Task: estimate the r2SCAN+D3(BJ) result for rhombohedral Ba3La4O9 [No. 155].
Answer: cell volume per atom 19.6 Å³/atom

Task: estimate the r2SCAN result for cubic CdBr2 (cadmium bromide) [No. 225].
Answer: cell volume per atom 27.9 Å³/atom

Task: estimate the PBEsol result for hexagonal Hf4InSnN2 [No. 187].
Answer: cell volume per atom 16.3 Å³/atom

In experiments on unstrained KAuSe2 (P4/mbm), the volume is 27.16 Å³/atom (diffraction).
Task: estimate the PBEsol result for KAuSe2 [P4/mbm] (-2% biaxial strain in the (100) plane).
Answer: cell volume per atom 26.5 Å³/atom

Q: What does HSE06 give for orthorhombic GaAlB2Sb4 [No. 25]?
A: The cell volume per atom is 23.2 Å³/atom.

Task: estimate the r2SCAN result for rhombohedral LaPtNiSi [No. 160].
Answer: cell volume per atom 19.0 Å³/atom

Task: estimate the r2SCAN result for rhombohedral Mg3N2 (magnesium nitride) [No. 167] (at 8 GPa).
Answer: cell volume per atom 11.2 Å³/atom

Task: estimate the LAK result for cubic TiCu2Zn [No. 216].
Answer: cell volume per atom 13.7 Å³/atom

Task: estimate the r2SCAN+rVV10 result for orthorhombic Mg3SSe2 [No. 71].
Answer: cell volume per atom 19.3 Å³/atom

Q: What does PBEsol give for Zn5NiV4O16 [C2/m]?
A: The cell volume per atom is 10.9 Å³/atom.

Task: estimate the rev-vdW-DF2 result for SrMg2Sn2 [I4/mmm] (+1.2% uniaxial strain along [110]).
Answer: cell volume per atom 28.1 Å³/atom

Task: estimate the PET-OMAD-S (machine-learned potential) result for rhombohedral ordered In0.2Al0.8P [No. 160] (+1% biaxial strain in the (0001) plane).
Answer: cell volume per atom 21.7 Å³/atom

Task: estimate the r2SCAN+SOC result for cubic MgRuIrGe [No. 216].
Answer: cell volume per atom 13.9 Å³/atom

Q: What does mBEEF give for hexagonal KSrSb [No. 194]?
A: The cell volume per atom is 35.9 Å³/atom.

Q: What does HSE06 give for CuAgSi2N2O2 [Pm]?
A: The cell volume per atom is 13.1 Å³/atom.

Task: estimate the optPBE-vdW result for tetragonal RuAl2 [No. 139].
Answer: cell volume per atom 14.1 Å³/atom

When unstrained AlN (P63mc) is measured, the volume is 10.43 Å³/atom (diffraction).
Q: What does LDA give for wurtzite aluminum nitride [No. 186] (-0.8% biaxial strain in the (11-20) plane)?
A: The cell volume per atom is 10.0 Å³/atom.

Q: What does r2SCAN give for triclinic Ta2VRu3Co3Pt3 [No. 2]?
A: The cell volume per atom is 13.6 Å³/atom.

Task: estimate the r2SCAN result for rhombohedral ordered Mg0.5Zn0.5Se [No. 160] (-3% biaxial strain in the (0001) plane).
Answer: cell volume per atom 23.5 Å³/atom

Experimentally, LiAuS (Fddd) has a volume of 18.69 Å³/atom (153 K, diffraction).
Task: estimate the SevenNet-0+D3(BJ) (machine-learned potential) result for orthorhombic LiAuS [No. 67].
Answer: cell volume per atom 18.0 Å³/atom

Experimentally, Pt (Fm-3m) has a volume of 15.09 Å³/atom (diffraction).
Q: What does TM give for hexagonal Pt (platinum) [No. 194]?
A: The cell volume per atom is 15.1 Å³/atom.

Task: estimate the OFR2 result for HfPdPb [F-43m].
Answer: cell volume per atom 21.5 Å³/atom

Q: What does PBEsol give for cubic ordered Sn0.75Ge0.25 [No. 225]?
A: The cell volume per atom is 24.1 Å³/atom.

Q: What does BEEF-vdW give for trigonal HfMo3S6Te2 [No. 156]?
A: The cell volume per atom is 22.0 Å³/atom.

In experiments on Lu2C3N6 (R32), the volume is 15.16 Å³/atom (293 K, diffraction).
Q: What does PET-OMAD-S (machine-learned potential) give for monoclinic Lu2C3N6 [No. 12]?
A: The cell volume per atom is 11.8 Å³/atom.

Q: What does PBEsol give for MgCd5HfO8 [Immm]?
A: The cell volume per atom is 13.2 Å³/atom.

Q: What does r2SCAN give for hexagonal Sr2Cu2SiGe [No. 187]?
A: The cell volume per atom is 23.0 Å³/atom.

As measured, unstrained GdScO3 (Pnma) has a volume of 12.47 Å³/atom (diffraction).
Q: What does HSE06 give for perovskite gadolinium scandate (-2% uniaxial strain along [001])?
A: The cell volume per atom is 12.4 Å³/atom.

In the lab, LaNiO3 (R-3c) shows a volume of 11.25 Å³/atom (diffraction).
Q: What does PET-OMat-S (machine-learned potential) give for perovskite LaNiO3 [No. 167]?
A: The cell volume per atom is 11.7 Å³/atom.

Task: estimate the r2SCAN+rVV10 result for Cd2Sn2BiAs3 [C2].
Answer: cell volume per atom 30.0 Å³/atom

Q: What does PET-OMat-S (machine-learned potential) give for AgMnO2 [C2/m] (+1% biaxial strain in the (100) plane) (remark: not the ground state)?
A: The cell volume per atom is 13.3 Å³/atom.

Q: What does HSE06 give for Mg2CdO3 [Immm]?
A: The cell volume per atom is 10.7 Å³/atom.